First-principles data

crystal	symmetry	theory	cell volume per atom [A^3/atom]	measured
CuCr2S4	Pnma	r2SCAN meta-GGA	16.9	CuCr2S4 (Fd-3m): volume = 16.91 Å³/atom (diffraction)